Computed values

anatase (TiO₂), +4.5% shear strain between [100] and [001] | mBJ | calculated direct gap E_g,dir 3.526 eV; vs measured: unstrained TiO2 (anatase, I41/amd): smallest direct gap = 3.5 eV
YScAl₂N₄ (yttrium scandium aluminum nitride) (C2/m, No. 12), +2.4% biaxial strain in the (010) plane, other dimensions held | HSE06 | calculated direct gap E_g,dir 2.620 eV
Cu₂Bi₂O₂SSe (P4mm, No. 99) | r²SCAN+D3(BJ) | calculated direct gap E_g,dir 0.872 eV; vs measured: BiCuOS0.5Se0.5 (alloy, P4/nmm): band gap = 0.89 eV (infrared diffuse reflectance)
Fr₂TlGaCl₆ (francium thallium gallium chloride) (Fm3̄m, No. 225), on the lattice of Fr2TlInCl6 | PBE0-1/3 | calculated direct gap E_g,dir 5.837 eV
MgCdTe₂ (magnesium cadmium telluride) (Pmn2₁, No. 31) | HISS | calculated direct gap E_g,dir 2.661 eV
K2RbSc3Te6 (Cm) | mBJ | calculated direct gap E_g,dir 1.821 eV
Al₃P₂As (I4̄m2, No. 119) | GW (G0W0 from PBE) | calculated direct gap E_g,dir 2.591 eV
SrAg₂O₂ (strontium silver oxide) (P3̄m1, No. 164) | HSE06 (remark: doubtful) | calculated direct gap E_g,dir 0.793 eV
AuCu₂SbS₄ (I4̄2m, No. 121) | HSEsol (remark: doubtful) | calculated direct gap E_g,dir 0.471 eV
Li₂AgBiBr₆ (lithium silver bismuth bromide) (R3, No. 146), on the lattice of Li2AgBiCl6 | PBEsol | calculated direct gap E_g,dir 2.602 eV
SnSiO₄ (C222₁, No. 20) | r²SCAN50+SOC | calculated direct gap E_g,dir 8.451 eV
AlGa₃P₄ (aluminum gallium phosphide) (P3m1, No. 156), +5.4% shear strain between [0001] and [1-100] | r²SCAN0 | calculated direct gap E_g,dir 3.120 eV
MgCd₃SeTe₃ (Pmm2, No. 25), +2% uniaxial strain along [010], other dimensions held | HSE06 | calculated direct gap E_g,dir 1.670 eV
LuAgSe₂ (lutetium silver selenide) (P2/m, No. 10) | RS-DDH | calculated direct gap E_g,dir 2.316 eV
BaSr2Ca2O5 (C2/m) | TM | calculated direct gap E_g,dir 2.935 eV
CdZnIn4O8 (F-43m) | HSE06 | calculated direct gap E_g,dir 2.769 eV
CdO (cadmium oxide) (R3m, No. 160), -2% uniaxial strain along [0001] | HSE06 | calculated direct gap E_g,dir 1.076 eV | elastic strain energy 1.378 meV/atom | σ_uniaxial (tensile > 0) -1.292 GPa; vs measured: unstrained CdO (Fm-3m): smallest direct gap = 2.28 eV
B₂NP (I4̄2d, No. 122), at 1.5 GPa | HSE06 | calculated direct gap E_g,dir 3.438 eV
In₂Te₃ (indium telluride) (P2₁/m, No. 11) | B3PW91 | calculated direct gap E_g,dir 1.278 eV; vs measured: In2Te3 (F-43m): smallest direct gap = 1.14 eV (298 K)
K₂NaLiZn₂Se₄ (C222, No. 21) | LC-ωPBE | calculated direct gap E_g,dir 7.303 eV
BaBeSnO₄ (barium beryllium tin oxide) (Cm, No. 8) | DD-PBE0 | calculated direct gap E_g,dir 5.655 eV
WO₂F₂ (Cmcm, No. 63) | TPSS | calculated direct gap E_g,dir 4.214 eV
CdZnSSe (Pmm2, No. 25) | evGW@r²SCAN | calculated direct gap E_g,dir 2.367 eV; vs measured: Cd0.5Zn0.5S0.5Se0.5 (wurtzite, P63mc): band gap = 2.45 eV (film, 300 K, optical transmission)
tetragonal YNbO₄ | HSE06 | calculated direct gap E_g,dir 5.744 eV; vs measured: YNbO4 (monoclinic fergusonite, C2/c): band gap = 4.55 eV (powder, UV-vis diffuse reflectance)
Mg₃Zn₄O₇ (magnesium zinc oxide) (R3m, No. 160), +2% biaxial strain in the (0001) plane | r2SCAN | calculated direct gap E_g,dir 1.729 eV
GaAlB2N4 (R3m), at 9 GPa | HSE12 | calculated direct gap E_g,dir 5.651 eV
HfSnS4 (P3m1), +0.75% biaxial strain in the (0001) plane | rev-vdW-DF2 | calculated direct gap E_g,dir 1.662 eV
AtCl₃ (Cmc2₁, No. 36), +1.8% shear strain between [100] and [001] | M05 | calculated direct gap E_g,dir 3.298 eV
CaCl₂ (calcium chloride) (Fm3̄m, No. 225) | HSE06 | calculated direct gap E_g,dir 6.269 eV; vs measured: CaCl2 (Pnnm): band gap = 10.5 eV (single crystal, XPS and quantum yield)
Ba4Y3LuO10 (Cm), -1% biaxial strain in the (010) plane | DSH+SOC | calculated direct gap E_g,dir 5.525 eV
CaSbNO₂ (Ima2, No. 46) | LDA | calculated direct gap E_g,dir 1.030 eV
wurtzite ZnS (P6₃mc, No. 186), +2% biaxial strain in the (10-10) plane | HSE06 | calculated direct gap E_g,dir 3.044 eV; vs measured: unstrained ZnS (P63mc): band gap = 3.87 eV